r²SCAN gives InVTe4 in P2/m (+2.25% biaxial strain in the (001) plane) a computed band gap of 0.00 eV.
HSE06@PBE predicts that α-Na₂MoO₄ ((001) in-plane biaxial strain of +2%) has a computed band gap of 6.29 eV. As measured, unstrained Na2MoO4 (Fd-3m) has an optical gap of 4.57 eV (absorption edge from [F(R)hv]^2 plot, UV-Vis diffuse reflectance).
r²SCAN predicts that Hf₃Nb₃CN₅ in P4mm, #99 has a computed band gap of 0.00 eV.
PBE0 gives LiAlI₄ in P4̄m2, #115 a computed band gap of 1.40 eV.
GGA-PBEsol predicts that a sheet of Pb3GeSSe2Te (+0.75% uniaxial strain along a shortest lattice vector) has a computed band gap of 0.98 eV.
r²SCAN gives Ti₃Si₅C₈ in P4̄, #81 a computed band gap of 1.32 eV.
GGA-PBEsol gives hexagonal CdTe a computed band gap of 0.68 eV. Experiment gives CdTe (P63mc) a band gap of 1.47 eV (film, UV-Vis absorption).
GLLB-SC gives NaC in I41/acd a computed band gap of 6.41 eV.
B3PW91 gives InS in P6̄m2, #187 ((0001) in-plane biaxial strain of +1.5%) a computed band gap of 1.58 eV. In experiments on unstrained InS (orthorhombic, Pnnm), the band gap is 1.9 eV.
r²SCAN gives ordered Zn₃Sb₁.₅As₀.₅ in R3̄m, #166 a computed band gap of 0.00 eV.
GW (G0W0 from PBE) predicts that half-Heusler TiPtSn (+3% (001) biaxial strain, out-of-plane dimension fixed) has a computed band gap of 0.88 eV.
HSE06@PBE predicts that ordered Mg₀.₃₇₅Zn₀.₆₂₅Te in Pmm2, #25 (ordering with Pmm2 symmetry, 58% of pairs unlike) has a computed band gap of 2.37 eV.